* Zn3SnSe4 (I-42m): PET-OMat-S (machine-learned potential) cell volume per atom 27 Å³/atom
* YNaS2 (R-3m): DD-r²SCANH calculated VBM–CBM gap 3.9 eV; vs measured: YNaS2 (R-3m): band gap 4.01 eV (doped, band edge in photoluminescence excitation)
* SnBaS3 (R-3c): MACE-MPA-0 (machine-learned potential) (remark: without LO-TO splitting) top zone-centre optical mode 285 1/cm
* wurtzite InN, +3% uniaxial strain parallel to [1-100]: LDA (VWN) calculated VBM–CBM gap 0.0 eV; vs measured: unstrained InN (P63mc): band gap 0.7 eV (approximate)
* AlPd2Y (P6_3/mmc), at a pressure of 12 GPa: DFT (PBEsol) (remark: without LO-TO splitting) top zone-centre optical mode 337 1/cm
* Na2K3RbAs2 (P3m1), -1% uniaxial strain parallel to [11-20]: hybrid DFT (HSE06) calculated lowest direct bandgap 0.676 eV, E_strain 0.310 meV per atom, uniaxial stress σ (positive in tension) -0.297 GPa
* Hf2GeN4 (P-3m1): SevenNet-0 (machine-learned potential) cell volume per atom 14 Å³/atom
* Sr3OS2 (P-3m1): MS2 calculated VBM–CBM gap 2.8 eV
* ZnMgFr2I6 (P-3m1): hybrid DFT (HSE06) theoretical density 5.030 g/cm³, avg. NN distance rNN 3.141 angstrom, lattice constant a 8.386 angstrom, lattice constant c 7.031 angstrom, average distance between Mg and its 6 nearest neighbours 2.915 angstrom, average distance between Zn and its 6 nearest neighbours 2.872 angstrom
* La2PTe (R-3m): DFT (PBEsol) density of states within about 0.2 eV of the Fermi energy 0.435 states/eV per atom, Fermi-surface average of vF 5.199 10⁵ m/s, arithmetic mean of the Voigt and Reuss shear moduli 37.66 GPa, E_VRH 95.66 GPa, elastic stiffness constant C11 116.7 GPa, elastic stiffness constant C12 35.43 GPa
* ZnPt2Mo (P4/mmm): DFT (PBEsol) elastic Debye temperature θD 358.8 K
* AgCuPtSb (F-43m): DFT (r2SCAN) (remark: without LO-TO splitting) top zone-centre optical mode 132 1/cm